DFT results

formula & space group & system & lab value & method & result \\
\hline
ordered Hf$_{0.5}$Ti$_{0.5}$O$_{2}$ & Cmmm, no. 65 & - & HfTiO4 (orthorhombic alpha-PbO2 type, disordered, Pbcn): formation enthalpy -2034 kJ/mol, or -3.513 eV/atom (powder, 298 K, oxide-melt solution calorimetry with tabulated oxide enthalpies) & DFT (r2SCAN) & formation energy from the elements -3.50 eV/atom \\
CdAsP & I2$_{1}$2$_{1}$2$_{1}$, no. 24 & - & - & hybrid DFT (HSE06) & calculated E$_{g}$ (direct) 1.76 eV; calculated energy gap including spin-orbit interaction 1.15 eV \\
CuRuO$_{4}$ & Cmmm, no. 65 & - & - & DFT (r2SCAN) & bulk modulus B$_{0}$ 205 GPa \\
Cu$_{4}$NiSe$_{4}$ & I$\bar{4}$2m, no. 121 & - & - & DFT (r2SCAN) & bulk modulus B$_{0}$ 69 GPa \\
Cd2Sn2Sb3N & C2 & - & - & DFT (r2SCAN) & atomic volume 28.8 Å³/atom \\
CuZrTiS$_{4}$ & Imma, no. 74 & - & - & PBEsol+Gutzwiller & ratio of the Gutzwiller effective mass to the band mass 1.07; Sommerfeld coefficient γ per formula unit in the Gutzwiller approximation 10.1 mJ/(mol K²); √⟨m_z²⟩ on the most magnetic site (DFT+Gutzwiller) 1.44 μ_B \\
LaRu$_{2}$Si$_{2}$ & I4/mmm, no. 139 & - & - & DFT (r2SCAN) & shear modulus 80 GPa; elastic modulus (E) 197 GPa \\
Ba2TeF2 & I4/mmm & (103) surface & - & DFT (r2SCAN) & ionization energy 3.39 eV \\
MnGe$_{2}$Se$_{4}$ & R$\bar{3}$m, no. 166 & - & - & r2SCAN+rVV10 & shear modulus 23 GPa; elastic modulus (E) 58 GPa \\
ZnSiSb$_{2}$(100) surface & I$\bar{4}$2d, no. 122 & - & - & r2SCAN+rVV10 & γ$_{surf}$ 0.76 J/m^2 \\
MgAl$_{2}$SiN$_{4}$ & I$\bar{4}$2m, no. 121 & - & - & DFT (r2SCAN) & net spin moment 0.00 Bohr magnetons per atom \\
TiRh$_{2}$Cu & P4/mmm, no. 123 & - & - & a learned potential, Reuss's bound at 300 K, on a structure that the potential relaxed and DFT didn't & Reuss bulk modulus at 300 K from a machine-learning interatomic potential 207.5 GPa \\
Mn$_{5}$FeCo$_{4}$ & P4/mmm, no. 123 & - & - & DFT (r2SCAN) & bulk modulus B$_{0}$ 170 GPa \\
copper monoxide & P4$_{2}$/mmc, no. 131 & - & CuO (C2/c): ordered moment 0.65 μB (for Cu) & DFT (r2SCAN) & largest local moment 0.58 μ_B; net magnetization 0.00 T; energy gain of the FM state over the most stable alternative spin configuration -39 meV per magnetic atom \\
Mn$_{2}$Fe$_{21}$B$_{6}$(111) surface & Fm$\bar{3}$m, no. 225 & - & - & DFT (r2SCAN) & work function φ 4.22 eV \\
Mg2ZnAs2 & P3m1 & - & - & DFT (r2SCAN) & calculated VBM–CBM gap 0.97 eV \\
orthoferrite samarium ferrite & Pnma, no. 62 & - & density 7.257 g/cm³ (perovskite, from unit-cell volume) & hybrid DFT (HSE06) & volumetric mass density 7.27 g/cc; energy relative to competing phases -5 meV per atom \\
Cr3S4-type FeTi$_{2}$S$_{4}$ & C2/m, no. 12 & - & - & DFT (r2SCAN) & shear modulus 51 GPa; elastic modulus (E) 123 GPa \\
spinel cobalt ferrite & Fd$\bar{3}$m, no. 227 & - & saturation moment per atom 0.529 μB (spinel) & hybrid DFT (HSE06) & net spin moment 1.00 Bohr magnetons per atom \\
Cs2In2As2O & C2/m & - & - & hybrid DFT (HSE06) & calculated E$_{g}$ (direct) 1.76 eV \\
Ti$_{4}$NbCo$_{5}$ & P4/mmm, no. 123 & - & - & DFT (PBEsol) & volumetric mass density 7.48 g/cc; energy relative to competing phases 15 meV per atom; N(E$_{F}$) 0.77 per eV per atom \\
KLiS & P4/nmm & - & - & hybrid DFT (HSE06) & calculated E$_{g}$ (direct) 4.19 eV \\
Ca$_{2}$MgHgS$_{4}$ & I$\bar{4}$2m, no. 121 & - & - & derived from G0W0@HSE06 & E$_{g}$(G0W0) − E$_{g}$(HSE06) 0.85 eV \\
TlTmTe$_{2}$ & R$\bar{3}$m, no. 166 & - & - & HSE06+D3 & formation energy from the elements -1.19 eV/atom \\